According to PET-OMAD-S+D3(BJ) (machine-learned potential), Hg7 S6 Se1 (space group R3m, no. 160) has a softest optical mode frequency at q = 0 (negative if unstable) of 12.62 cm^-1.
According to HSE06+D3, C2H6Zn (space group P2_1/c, no. 14) (at 1.5 GPa) has an average volume per atom of 8.7 Å³/atom.
According to HISS, As1 Cd1 P3 Sn2 Zn1 (space group P1, no. 1) has a calculated lowest direct band-gap energy E_dir of 1.483 eV.
According to rigid-ion Morse (force field), Ge1 O4 Zr1 (space group I4_1/a, no. 88) (+1.6% biaxial strain in the (100) plane, other dimensions held) (remark: without LO-TO splitting) has an ω_max(Γ) of 873 cm^-1. Measurements on unstrained Ge1 O4 Zr1 (I41/a) find a highest zone-centre phonon of 802 cm⁻¹ (powder, Raman spectroscopy).